How well do first-principles methods describe PuNi4 (C2/m)?

Volume: calculated: r²SCAN 13.55 Å³/atom | lab: 13.89 Å³/atom (diffraction)
Density: calculated: r²SCAN 11.74 g/cm³ | lab: 11.3 g/cm³ (PuNi4 type, monoclinic, X-ray)